Calculated properties

rhombohedral PbSiAs2 in #160 / DFT-HSE06 / computed band gap 0.45 eV
rhombohedral perovskite lanthanum aluminum oxide / HSE06+D3(BJ) / computed band gap 5.55 eV [experiment: band gap 5.6 eV (single crystal, optical measurement)]
monoclinic GeSiO4 in #10 / HSE06+D3(BJ) / computed band gap 5.14 eV
rhombohedral Pb2ZrTiO6 (lead zirconate titanate 50/50) in #160, -3% strain applied along the [0001] axis / DFT-PBEsol / computed band gap 2.53 eV